Simulation summary

With HSE06, we obtain for Na2InScSe4 [I-4] (on the lattice of Na2InGaSe4) a calculated smallest direct gap of 3.598 eV.

Calculations on Ag2ZnGeS2Se2 [Fmm2] with MGGAC yield a calculated smallest direct gap of 1.042 eV.

Calculations on SrCdW2O8 [I-4] with HSE06 yield a calculated smallest direct gap of 4.623 eV.

Calculations on MgIn2Te4 [Ama2] with HSE06 yield a calculated smallest direct gap of 1.292 eV.

Calculations on AgBC4N4 [P-43m] (+0.8% biaxial strain in the (001) plane) with LDA yield a calculated smallest direct gap of 4.357 eV.

Calculations on Cd2Zn3S3Se2 [R3m] with r²SCAN yield a calculated smallest direct gap of 1.746 eV.

With HSE06, we obtain for Na3AuTe2 [I4132] (+3.6% uniaxial strain along [111]) a calculated smallest direct gap of 2.879 eV, an energy relative to the unstrained cell of 2.712 meV/atom and a uniaxial stress, positive in tension of 0.798 GPa.

Calculations on PbZnS2 [I-42d] with r2SCANh yield a calculated smallest direct gap of 2.280 eV.

With HSE06, we obtain for HgZn4S2Te3 [Cm] a calculated smallest direct gap of 1.487 eV.

Calculations on ordered K0.2Na0.8Cl [Immm] with HISS+SOC yield a calculated smallest direct gap of 6.972 eV.

With HSE06+D3, we obtain for C6N6O3 [P21] (at 6 GPa) (remark: doubtful: it relaxed to a cell whose proportions differ from the given one's by over 8%) a calculated smallest direct gap of 3.896 eV.

With HSE06, we obtain for CaGeCl4 [C2/m] (on the lattice of CaSnCl4) a calculated smallest direct gap of 4.086 eV.

With LDA, we obtain for Sn2Zr2S7Se [P3m1] a calculated smallest direct gap of 0.974 eV.

Calculations on UCdO4 [R-3m] (+4.5% biaxial strain in the (0001) plane) with DD-RSH-CAM yield a calculated smallest direct gap of 4.725 eV.

Calculations on Y3AlTe6 [R-3] with GW (G0W0 from HSE06) yield a calculated smallest direct gap of 2.099 eV.

With PBEsol, we obtain for SrCu2O2 [I41/amd] (+2% biaxial strain in the (001) plane, other dimensions held) a calculated smallest direct gap of 1.811 eV. As measured, unstrained SrCu2O2 (I41/amd) has a band gap of 3.3 eV.

With HSE06@PBE, we obtain for Ga2AlP3 [Cm] a calculated smallest direct gap of 2.296 eV.

Calculations on CsHSb2MoO9 [P21/c] (on the lattice of CsHP2MoO9) with HSE06 yield a calculated smallest direct gap of 3.928 eV.

Calculations on C4H8N10S8 [P-1] with r2SCAN+D4 yield a calculated smallest direct gap of 1.317 eV.

Calculations on monoclinic carbon tetrabromide [C2/c] (at 2 GPa) with rVV10 yield a calculated smallest direct gap of 2.277 eV.

With LDA, we obtain for SrAl2ZrO6 [R32] a calculated smallest direct gap of 3.480 eV.

With PBEsol, we obtain for Mg2HgCdSe4 [P3m1] a calculated smallest direct gap of 0.555 eV.

With PBE0, we obtain for Mg2PbSe2Te [Cmc21] a calculated smallest direct gap of 3.234 eV.

With HSE06, we obtain for ordered SrSe0.25Te0.75 [Cmmm] (+1.2% uniaxial strain along [100]) a calculated smallest direct gap of 2.455 eV, a hole mass (harmonic mean over directions) of 0.402 m_e, an energy relative to the unstrained cell of 0.741 meV/atom and a uniaxial stress, positive in tension of 0.595 GPa.

Calculations on CTe2 (carbon ditelluride) [P42/mnm] (at 1.5 GPa) with r2SCAN0 yield a calculated smallest direct gap of 2.430 eV.

With HSE06, we obtain for K2TiWN4 [I-4] a calculated smallest direct gap of 3.121 eV, a shear modulus (Hill average) of 30.51 GPa, a Young's modulus (Hill average) of 78.28 GPa, an elastic constant C11 of 121.8 GPa, an elastic constant C12 of 20.53 GPa and an elastic constant C13 of 43.52 GPa.

With TPSS, we obtain for C20H16 [P-1] (at 1.5 GPa) a calculated smallest direct gap of 2.920 eV.

Calculations on Ti4Co3IrSb4 [P-43m] with GW (G0W0 from HSE06) yield a calculated smallest direct gap of 1.663 eV and a median energy of the optical transitions of 4.027 eV.

With HSE06, we obtain for Sr6AsP2At3 [C2/m] (+2% uniaxial strain along [100], other dimensions held) a calculated smallest direct gap of 2.171 eV.

With evGW@r2SCAN, we obtain for InB3N2P2 [Pmm2] (+3% biaxial strain in the (010) plane) a calculated smallest direct gap of 0.769 eV and a median energy of the optical transitions of 2.664 eV.

With HSE06@PBE, we obtain for ordered In0.75Ga0.25P [Amm2] (+1.5% biaxial strain in the (001) plane) a calculated smallest direct gap of 1.139 eV. Experiment gives In0.75Ga0.25P (P63mc) a band gap of 1.6 eV (nanostructure, 10 K, photoluminescence assigned to band-to-band emission).

Calculations on GaSbO4 (gallium antimonate) [C2/m] (+1.5% shear strain between [010] and [001]) with r²SCAN yield a calculated smallest direct gap of 2.236 eV.